{"formula": "germanium phosphide (GeP)", "sg": "C2/m", "case": "nanosheet, 1L", "lab value": "bulk GeP (C2/m): band gap = 0.9 eV", "xc": "revPBE+D3(BJ)", "remark": "doubtful: the result may owe much to the strain of another method's geometry", "computed lowest direct bandgap [eV]": 1.567}
{"formula": "PbSn3O8", "sg": "Cmmm", "case": "(010) slab, 10.3-Å-thick slab", "xc": "HSE06@PBE", "computed lowest direct bandgap [eV]": 1.474}
{"formula": "alpha-cristobalite SiO2", "sg": "P41212", "case": "(001) surface, 7.1 Å film", "lab value": "bulk SiO2 (P42/mnm): optical gap = 8.75 eV (single crystal, 290 K, optical absorption threshold)", "xc": "HSEsol", "computed lowest direct bandgap [eV]": 5.250}
{"formula": "BAlP2", "sg": "R3m", "case": "(11-20) slab, 3.5-Å-thick slab", "xc": "DFT-HSE06", "computed lowest direct bandgap [eV]": 2.393}
{"formula": "Mg3ZnO4", "sg": "P4/mmm", "case": "(110) surface, 4.3 Å film", "xc": "DFT-PBE", "computed lowest direct bandgap [eV]": 2.667}
{"formula": "aluminum nitride (AlN)", "case": "(10-10) slab, 10.8-Å-thick slab", "lab value": "bulk AlN (2H, P63mc): band gap = 6.2 eV (300 K)", "xc": "DFT-PBE", "computed lowest direct bandgap [eV]": 2.860}
{"formula": "rubidium fluoride (RbF)", "case": "(001)-oriented film, ~11 Å thick, outermost Rb replaced by Ag", "xc": "DFT-HSE06", "computed lowest direct bandgap [eV]": 4.510}
{"formula": "Al4PAs2Sb", "sg": "Cm", "case": "(010) slab, 6.1-Å-thick slab", "xc": "DFT-PBEsol", "computed lowest direct bandgap [eV]": 0.146}
{"formula": "ordered In0.75Ga0.25N", "sg": "R3m", "case": "(11-20) slab, 8.6-Å-thick slab", "xc": "PBE0", "computed lowest direct bandgap [eV]": 2.055}
{"formula": "GaAl4As3Sb2", "sg": "R3m", "case": "(11-20) slab, 4.2-Å-thick slab", "xc": "DFT-PBEsol", "computed lowest direct bandgap [eV]": 1.712}
{"formula": "Be3ZnO4", "sg": "Amm2", "xc": "HSE06@PBE", "computed lowest direct bandgap [eV]": 5.463}
{"formula": "beta-lead(II) oxide", "case": "nanosheet, 1L", "lab value": "bulk PbO (P4/nmm): smallest direct gap = 2.84 eV (300 K, optical absorption)", "xc": "DFT (LDA)", "computed lowest direct bandgap [eV]": 2.787}
{"formula": "4H-germanium", "case": "(10-10) slab, H-terminated 3.5 Å slab", "xc": "DFT-HSE06", "computed lowest direct bandgap [eV]": 2.423}
{"formula": "LaCuO2", "case": "(11-20)-oriented film, ~8 Å thick, outermost La replaced by Al", "xc": "HSEsol", "computed lowest direct bandgap [eV]": 3.532}
{"formula": "α-cristobalite-like carbon dioxide", "case": "(001) slab, 8.5-Å-thick slab", "xc": "B3LYP", "computed lowest direct bandgap [eV]": 8.066}
{"formula": "Mg2ZnO3", "case": "(10-10)-oriented film, film thickness ~10 Å, {211}-oriented with respect to the parent cubic axes", "xc": "DFT-PBEsol", "computed lowest direct bandgap [eV]": 0.168}
{"formula": "lithium hydride (LiH)", "sg": "Fm-3m", "case": "(110) slab, 18.3-Å-thick slab", "xc": "DFT (LDA)", "computed lowest direct bandgap [eV]": 2.563}
{"formula": "WMoS4", "sg": "Pmmn", "case": "sheet, 1 layer", "lab value": "bulk WMoS4 (alloy, P63/mmc): smallest direct gap = 1.85 eV (photoluminescence)", "xc": "PBE0@PBE", "computed lowest direct bandgap [eV]": 2.981}
{"formula": "wurtzite GaSb", "sg": "P63mc", "case": "(11-20) surface, 12.9 Å film", "lab value": "GaSb (P63mc): band gap = 0.84 eV (nanostructure, monochromated valence EELS onset)", "xc": "HSE06@PBE", "computed lowest direct bandgap [eV]": 1.432}
{"formula": "MgCdCl4", "sg": "C2/m", "xc": "PBEsol+D3(BJ)", "computed lowest direct bandgap [eV]": 3.929}
{"formula": "ZnSiSb2", "sg": "P3m1", "case": "(11-20) surface, 8.6 Å film", "xc": "DFT-PBE", "remark": "doubtful: the gap is so narrow that the bands may be crossed or inverted", "computed lowest direct bandgap [eV]": 0.354}
{"formula": "In2AlPAs2", "sg": "P3m1", "xc": "HSEsol", "computed lowest direct bandgap [eV]": 1.037}
{"formula": "Sn3S2Se4", "sg": "C2/m", "case": "nanosheet, 1L", "xc": "DFT-PBE", "computed lowest direct bandgap [eV]": 0.824}
{"formula": "Ga3SeS2", "sg": "C2/m", "xc": "HSE06@PBE", "computed lowest direct bandgap [eV]": 2.026}